Calculations on monoclinic NbCa2N3 [C2/c] with PET-MAD-S 1.6 (machine-learned potential) yield a Hill-averaged shear modulus G_H of 43.71 GPa, a VRH Young's modulus of 112.3 GPa, a ν_VRH of 0.285, a polycrystalline longitudinal sound velocity of 6.170 km s⁻¹, a polycrystalline transverse sound velocity of 3.386 km s⁻¹ and a θ_D from elastic constants of 449.6 K.
Calculations on inverse Heusler CoFe2Si [F-43m] ((001) in-plane biaxial strain of +3%, no out-of-plane cell relaxation) with HSE12s (remark: doubtful: the run may have ended in a false, metastable or unconverged electronic or spin state) yield a density of states within about 0.2 eV of the Fermi energy of 0.413 states/eV per atom, a spin polarization P close to the Fermi level of -53.73 % and a maximum local spin moment of 3.237 Bohr magnetons.
Calculations on cubic FeNaRb2Br6 [Fm-3m] with vdW-DF2 (remark: not the ground state) yield a maximum local spin moment of 3.829 Bohr magnetons.
Calculations on tetragonal Cd3Nb4 [I4/mmm] with PET-OMat-S (machine-learned potential) (remark: without LO-TO splitting) yield an ω_max(Γ) of 215 1/cm.
With TM, we obtain for Ti2RhAl5 [C2/m] a formation enthalpy of -0.40 eV atom⁻¹.
Calculations on GdNiO2 [P4/mmm] with PBEsol+U yield a computed band gap of 0.00 eV.
With PBEsol, we obtain for CdTlN3O6 [R3] a computed lowest direct bandgap of 1.986 eV.
Calculations on tetragonal Zn3Hg2Te5 [I-4m2] with PBEsol yield a computed lowest direct bandgap of 0.180 eV.
Calculations on orthorhombic AlGa4N2As3 [Imm2] with r2SCAN+rVV10 (remark: doubtful: it includes the strain energy of another functional's geometry) yield a formation enthalpy of -0.40 eV atom⁻¹.
Calculations on rhombohedral rubidium germanium chloride [R-3] with PET-MAD-S 1.6 (machine-learned potential) yield a mean atomic volume of 37.5 Å³ per atom. When RbGeCl3 (P21/m) is measured, the volume is 30.86 Å³/atom (diffraction).
Calculations on tetragonal Sn3Nb4 [I4/mmm] with PBEsol yield a mean atomic volume of 19.1 Å³ per atom.
With PBEsol+DMFT, we obtain for tetragonal Ni4Pd3Co [I4/mmm] a computed band gap of 0.00 eV.
With r²SCAN, we obtain for tetragonal Zn4CdO5 [I4/mmm] an a-axis length of 3.127 Å, a c of 21.68 Å, a mass density of 7.110 g/cm3 and a ⟨d_NN⟩ of 2.088 Å.
Calculations on orthorhombic InPd4 [Imma] with r2SCAN+rVV10 yield a computed band gap of 0.00 eV.
With PET-MAD-S 1.6 (machine-learned potential), we obtain for Lu2OS2 [P21/c] a mean atomic volume of 18.1 Å³ per atom.
With r2SCAN+rVV10, we obtain for trigonal Ni2CoTi2Si4 [P-3m1] a formation enthalpy of -0.55 eV atom⁻¹.
Calculations on cubic Co13Fe8Zr2B6 [Fm-3m] with PBE yield a formation enthalpy of -0.24 eV atom⁻¹.
Calculations on monoclinic C4H10N12O8 [C2/c] (under an applied pressure of 1.5 GPa) with PBEsol+D3(BJ) (remark: doubtful: the k-points may have missed a band edge, or a crossing of bands) yield a hole eff. mass (directional harmonic avg.) of 2.277 m₀.
Calculations on monoclinic C7H3IN4 [P21] (under an applied pressure of 1.5 GPa) with r2SCAN+D4 (remark: doubtful) yield an electron effective mass of 4.51 m₀.
With r²SCAN, we obtain for orthorhombic PdRh2Sr2 [Immm] a formation enthalpy of -0.36 eV atom⁻¹.
Calculations on rhombohedral SnGe3C10 [R3m] with GFN1-xTB (tight binding) yield a density of states within about 0.4 eV of the Fermi energy of 0.104 states/eV per atom.
With r²SCAN, we obtain for inverse perovskite SnCa3O a B_0 of 61 GPa.
With PET-OMat-S (machine-learned potential), we obtain for Nb3VPt4Si4 [Pm] a formation enthalpy of -0.78 eV atom⁻¹.
With v2-sregTM, we obtain for tetragonal Sn2CrO6 [P42/mnm] (-1.6% uniaxial strain parallel to [110]) a net spin moment of 0.22 μB per atom.